DFT results

| formula | symmetry | system | experiment | functional | remark | result |
|---|---|---|---|---|---|---|
| Cu2TiW | Pmm2 | - | - | PBE | - | density ρ 10.35 g/cm³; average nearest-neighbor distance ⟨d_NN⟩ 2.668 Å; unit-cell edge length a 2.681 Å; b lattice parameter 4.579 Å; lattice parameter c 4.690 Å; mean bond length between the W site and its 12 nearest neighbours 2.726 Å |
| HgMg2SeTe2 | P3m1 | - | - | PBE+D3(BJ) | - | theoretical minimum direct band gap 0.705 eV |
| CrMoO7Sr3 | I4mm | - | - | PBE+U | - | unit-cell edge length a 4.013 Å; lattice parameter c 20.45 Å |
| AlInO2Ti4 | P-6m2 | - | - | LDA | - | electronic DOS in a window of about ±0.2 eV centered on the Fermi energy 0.668 states/eV per atom |
| PbSiSn | Pm | - | - | PET-MAD-S 1.6 (machine-learned potential) | - | lowest optical phonon frequency at Γ (imaginary shown as negative) 27.18 cm-1 |
| HfN2Zr | P4/mmm | - | - | MACE-MPA-0 (machine-learned potential) | - | bulk modulus B 267 GPa |
| α-GeTe | R3m | -1.5% biaxial strain in the (11-20) plane, other dimensions held | - | PBEsol | - | strain energy per atom 4.538 meV per atom; average in-plane stress (σ_xx + σ_yy)/2 (tensile > 0) -1.833 GPa |
| LaIrGe3 | I4mm | at 4 GPa | - | r²SCAN | - | electronic DOS in a window of about ±0.2 eV centered on the Fermi energy 0.286 states/eV per atom |
| BiMn2O6Sb | R3 | +1.5% biaxial strain in the (0001) plane | - | PBEsol | - | largest on-site spin moment 3.663 μB; average in-plane stress (σ_xx + σ_yy)/2 (tensile > 0) 4.083 GPa |
| AuSb2Sn2 | Aea2 | +2% biaxial strain in the (001) plane | - | PBEsol | - | unit-cell edge length a 6.698 Å; b lattice parameter 12.31 Å; lattice parameter c 6.275 Å; density ρ 8.704 g/cm³; average nearest-neighbor distance ⟨d_NN⟩ 2.847 Å; minimum first-shell distance around Au 2.846 Å |
| C5Hf2Ti2W | R3m | +0.75% uniaxial strain along [1-100] | - | PBEsol | - | mean strain normal to the load axis -0.160 % |
| S2Zr | P21/c | -1.6% biaxial strain in the (010) plane | unstrained S2Zr (phase not stated): band gap = 1.68 eV (single crystal, 298 K, indirect, E perpendicular to c, optical transmission) | optB88-vdW | - | theoretical band gap E_g 0.46 eV |
| Pd2Sn2TiZr | P-4m2 | at 2 GPa | - | r²SCAN | without LO-TO splitting | top zone-centre optical mode 231 cm-1 |
| AgAu3O2 | R-3m | +1.5% biaxial strain in the (0001) plane, other dimensions held | - | PBEsol | doubtful | electron effective mass m* 0.79 mₑ |
| Ni3PtSi4 | Pm | - | - | RPBE | doubtful: it includes the strain energy of another functional's geometry | ΔE_f -0.51 eV per atom |
| Co2Ni2Pt | R3m | - | - | PBEsol | - | ΔE_f 0.05 eV per atom |
| In2GaAlP2As2 | Pm | Pm order with 46% unlike pairs | - | PET-OMat-S (machine-learned potential) | - | total energy minus that of the Pm configuration in which 62% of pairs are unlike 20.15 meV per atom |
| F6LiSrV | P-31c | - | - | PBE+U | - | atomic volume 14.3 Å³ per atom |
| Fe | I4/mmm | - | Fe (Im-3m): volume = 11.70 Å³/atom (8 K, diffraction) | PBEsol | - | atomic volume 10.3 Å³ per atom |
| AgMo3 | Cmmm | - | - | PBE | - | bulk modulus B 196 GPa |
| In2GaAlN4 | I-4 | -1.5% biaxial strain in the (001) plane | - | PBEsol | - | strain energy per atom 3.736 meV per atom; average in-plane stress (σ_xx + σ_yy)/2 (tensile > 0) -3.041 GPa |
| CdHgS5Zn3 | R3m | -2.25% biaxial strain in the (11-20) plane | - | LDA | - | directional harmonic mean hole mass ⟨1/m_h*⟩⁻¹ 0.358 mₑ; strain energy per atom 7.804 meV per atom; average in-plane stress (σ_xx + σ_yy)/2 (tensile > 0) -2.614 GPa |
| SiSn7 | Cm | +1.5% biaxial strain in the (001) plane | - | PET-MAD-S 1.6 (machine-learned potential) | - | strain energy per atom 3.679 meV per atom; average in-plane stress (σ_xx + σ_yy)/2 (tensile > 0) 1.141 GPa |
| Br4Cs2Zn | Pnma | - | volume = 38.24 Å³/atom (diffraction) | PBE | - | atomic volume 41.3 Å³ per atom |
| GeSi3 | Fmm2 | +1% biaxial strain in the (100) plane | - | PBE | - | strain energy per atom 2.231 meV per atom; average in-plane stress (σ_xx + σ_yy)/2 (tensile > 0) 1.584 GPa |
| CdCs4HgTe2 | R-3m | -1% biaxial strain in the (0001) plane | - | HSE06@PBE | - | theoretical minimum direct band gap 2.366 eV |
| Al3Ga3In2N8 | Pm | -1% biaxial strain in the (001) plane | - | PBEsol | - | atomic volume 11.8 Å³ per atom |
| BeBrCl | Ima2 | -2% uniaxial strain along [001] | - | r2SCAN+D3(BJ) | - | theoretical minimum direct band gap 6.457 eV |
| high-temperature hexagonal Cl3CsCu | P63/mmc | - | Cl3CsCu (hexagonal, P6122): ordered moment = 0.58 μB (for Cu, 4.2 K) | PBE | - | electronic DOS in a window of about ±0.2 eV centered on the Fermi energy 0.815 states/eV per atom; spin polarization around the Fermi energy -98.53 %; largest on-site spin moment 0.531 μB |
| O2RhS2Sr2 | Imm2 | +3% biaxial strain in the (001) plane | - | PBE | - | magnetization M 0.12 μB per atom |
| GeSi2N4 | P21/m | +1% biaxial strain in the (001) plane | - | GFN1-xTB (tight binding) | - | atomic volume 12.0 Å³ per atom |
| Co2GaHf2 | P4/mbm | - | - | PBE | - | largest on-site spin moment 0.000 μB |